Ga1 Ir2 Ni1 in P4/mmm / DFT-PBEsol / V/N: 13 A^3/atom
B1 N2 Na2 Rb1 in I4/mmm / RPA@r2SCAN / E_form: -0.6 eV/atom
Ag1 Al1 Br1 Cl3 in P1 / mTASK / theoretical band gap Eg: 5.9 eV
V3 Zn1 in P4/mmm / DFT-r2SCAN / E_form: 0.0 eV/atom
AgCu2PSe4 in I-42m / vdW-DF-cx / E_form: 0.0 eV/atom
B1 Mg3 N3 in P63/mmc, (11-20) biaxial strain, ε = +1% / DFT-HSE06 / V/N: 12 A^3/atom [lab value: unstrained B1 Mg3 N3 (P63/mmc): volume = 12.46 Å³/atom (diffraction)]
MoPt2-type WPt2, under 8 GPa pressure / DFT-r2SCAN / cell length a: 2.747 angstrom / cell length b: 3.929 angstrom / c: 8.230 angstrom / mass density: 21.46 g/cc / average nearest-neighbor distance ⟨dNN⟩: 2.709 angstrom / minimum first-shell coordination distance d_min of Pt: 2.690 angstrom
ScNi4Cu in F-43m, at 4 GPa / HISS (remark: without LO-TO splitting) / highest Γ-point phonon frequency: 415 1/cm
FrRbAg2Te2 in P-3m1, at 1.5 GPa / DFT-PBEsol / minimum optical phonon frequency ω_min at the Γ point (imaginary modes negative): 40.55 1/cm
Ga1 In1 Li2 Te4 in I-4 / DFT-HSE06 / theoretical band gap Eg: 2.4 eV
In2 Ti2 Zn1 Zr1 in I4/mmm / DFT-PBEsol / V/N: 18 A^3/atom
Cu1 Se4 W1 in P2/c / mTASK / near-Fermi-level density of states (DOS, window half-width ≈ 0.4 eV): 0.509 states/eV per atom
Br5 Cs2 Mo1 O1 in I4mm, (001) plane strained biaxially by +3%, remaining dimensions unchanged / PBEsol+U / net magnetization: 0.1 μ_B/atom
Bi3 Cs1 Sn4 in P4/mmm / r2SCAN+SOC / V/N: 38 A^3/atom
Ir1 Ru2 W1 in Ama2 / DFT-PBEsol (remark: without LO-TO splitting) / highest Γ-point phonon frequency: 247 1/cm
Fe2 I6 Pb1 in C2/m / DFT-r2SCAN / largest local spin magnetic moment μ_spin: 3.574 μB
Au4 Ba1 Pt1 in Cmmm, under 2 GPa pressure / SCAN+rVV10 / near-Fermi-level density of states (DOS, window half-width ≈ 0.2 eV): 0.269 states/eV per atom
Ti3Ir2Si3 in P-62m / PBEsol+DMFT / largest long-lived d-shell local moment in the paramagnetic state: 0.153 μB / max. d-shell μ_inst: 1.597 μB / mass enhancement m*/m: 1.149
C1 Si1 in Pnnm / DFT-r2SCAN / bulk modulus K: 210 GPa [lab value: C1 Si1 (phase not stated): bulk modulus = 211 GPa]
K2 O6 Sn1 Ta1 in Fm-3m / DFT-HSE06 (remark: without LO-TO splitting) / highest Γ-point phonon frequency: 863 1/cm
Ag3 Mg2 Sc2 Zn1 in P-4m2 / DFT-PBEsol (remark: without LO-TO splitting) / highest Γ-point phonon frequency: 251 1/cm
Mn1 O3 Pb1 in R-3 / DFT-PBEsol / V/N: 15 A^3/atom
F6 Fe1 Fr1 in R-3m, in the FrRuF6 lattice / DFT-HSE06 / net magnetization: 0.4 μ_B/atom
In2 Te1 in C2/m / DFT-PBEsol / minimum optical phonon frequency ω_min at the Γ point (imaginary modes negative): 10.94 1/cm
As2 Ba1 in P21/m / DFT-PBEsol / near-Fermi-level density of states (DOS, window half-width ≈ 0.2 eV): 0.197 states/eV per atom
Au2 Bi1 In1 in Pm, under 4 GPa pressure / DFT-r2SCAN / V/N: 22 A^3/atom
Mg1 S4 Sn1 Tl2 in I-42m / DFT-HSE06 / cell length a: 7.949 angstrom / c: 6.580 angstrom / mass density: 5.431 g/cc / average nearest-neighbor distance ⟨dNN⟩: 2.639 angstrom / mean separation ⟨d⟩ between thallium and its 10 closest neighbors: 3.382 angstrom
chalcopyrite ZnSiAs2, under 1 GPa pressure / DFT-r2SCAN / εs: 12
C1 Se1 Y2 in P63/mmc / DFT-r2SCAN / V/N: 20 A^3/atom
rock salt YN / DFT-HSE06 / V/N: 15 A^3/atom [lab value: volume = 14.65 Å³/atom (diffraction)]
Cu2 Ga1 Sb1 Se4 in I-42m / DFT-r2SCAN (remark: doubtful: the gap is so narrow that the bands may be crossed or inverted) / theoretical band gap Eg: 0.1 eV
Ca3 Ge1 O5 in P-43m / DFT-PBEsol (remark: without LO-TO splitting) / highest Γ-point phonon frequency: 758 1/cm